- palladium zinc lead oxide PdZnPb2O6 (R3, #146): SevenNet-0 (machine-learned potential) bulk modulus 104 GPa
- potassium titanium tin oxide KTiSn2O6 (Amm2, #38): SevenNet-0 (machine-learned potential) bulk modulus 51 GPa
- rock-salt niobium nitride: DFT (PBEsol) bulk modulus 336 GPa; vs observed: bulk modulus = 348 GPa
- lutetium hafnate pyrochlore: DFT (PBEsol) bulk modulus 182 GPa
- Hg2B (P42/mnm): PET-MAD-S 1.6 (machine-learned potential) bulk modulus 78 GPa
- α-Ti (P63/mmc): PET-OMat-S (machine-learned potential) bulk modulus 108 GPa; vs observed: bulk modulus = 114 GPa (hcp alpha phase, compression experiment)
- magnesium selenate (MgSeO4) (Cmcm, #63), on the lattice of MnSeO4: DFT (PBEsol) bulk modulus 44 GPa
- cadmium mercury telluride Cd4HgTe5 (R3m, #160): DFT (PBEsol) bulk modulus 42 GPa
- barium lead zirconium oxide BaPbZr2O6 (P4/mmm, #123): MACE-MPA-0 (machine-learned potential) bulk modulus 156 GPa
- SnSiS (P4/nmm): DFT (PBE) bulk modulus 37 GPa
- Ta2TiNbO8 (Imm2): PET-OMat-S (machine-learned potential) bulk modulus 220 GPa
- chromium iron boride CrFe2B3 (Amm2, #38): MACE-MPA-0 (machine-learned potential) bulk modulus 233 GPa
- Ni4GeSi3 (Pm): GFN1-xTB (tight binding) (remark: doubtful: it relaxed to a cell whose proportions differ from the given one's by over 8%) bulk modulus 91 GPa
- vanadium zinc lead carbide V4ZnPbC2 (P-6m2, #187): MACE-MPA-0 (machine-learned potential) bulk modulus 159 GPa
- niobium ruthenium oxide NbRu3O8 (R-3, #148): MACE-MPA-0 (machine-learned potential) bulk modulus 262 GPa
- indium gallium sulfide InGaS2 (P63mc, #186): PBE+D3 bulk modulus 37 GPa
- manganese iron nitride Mn2Fe2N (Cmmm, #65): PET-OMat-S (machine-learned potential) bulk modulus 178 GPa
- TaWMoP3 (R3): SevenNet-0 (machine-learned potential) bulk modulus 216 GPa
- gold indium antimonide Au2In3Sb (R3m, #160): PET-OMAD-S (machine-learned potential) bulk modulus 71 GPa
- isoferroplatinum (Pt3Fe): SevenNet-0 (machine-learned potential) (remark: not the ground state) bulk modulus 262 GPa
- intermetallic LuPrSn6 (P4/mmm, #123): SevenNet-0 (machine-learned potential) bulk modulus 55 GPa
- CrTiNbN3 (P-3m1), P-3m1 order with 33% unlike pairs: PET-OMat-S (machine-learned potential) bulk modulus 251 GPa
- SnSiC2 (P63mc, #186): SevenNet-l3i5 (machine-learned potential) bulk modulus 154 GPa
- HfTiTaN3 (P3m1): SevenNet-l3i5 (machine-learned potential) bulk modulus 271 GPa
- niobium monoxide (NbO) (Pm-3m, #221): AM05 bulk modulus 264 GPa
- Sc5N4P (R-3m, #166): DFT (PBE) bulk modulus 169 GPa
- rubidium silver fluoride RbAgF3 (Pm-3m, #221), started as Cmmm: SevenNet-0 (machine-learned potential) bulk modulus 42 GPa
- nickel ditelluride (NiTe2) (Pa-3, #205): PBE+D3(BJ) bulk modulus 89 GPa; vs observed: NiTe2 (P-3m1): bulk modulus = 53.3 GPa (synchrotron powder XRD at room temperature)
- niobium (Nb) (Im-3m, #229): DFT (PBEsol) bulk modulus 183 GPa; vs observed: bulk modulus = 169 GPa (bcc)
- magnesium mercury sulfide MgHgS2 (R3m, #160): PBE+D3 bulk modulus 59 GPa
- MoRu2Al (Fm-3m), on the lattice of NbRu2Al: DFT (PBE) bulk modulus 208 GPa
- potassium scandium zirconium oxide KScZr2O6 (Amm2, #38): MACE-MPA-0 (machine-learned potential) bulk modulus 121 GPa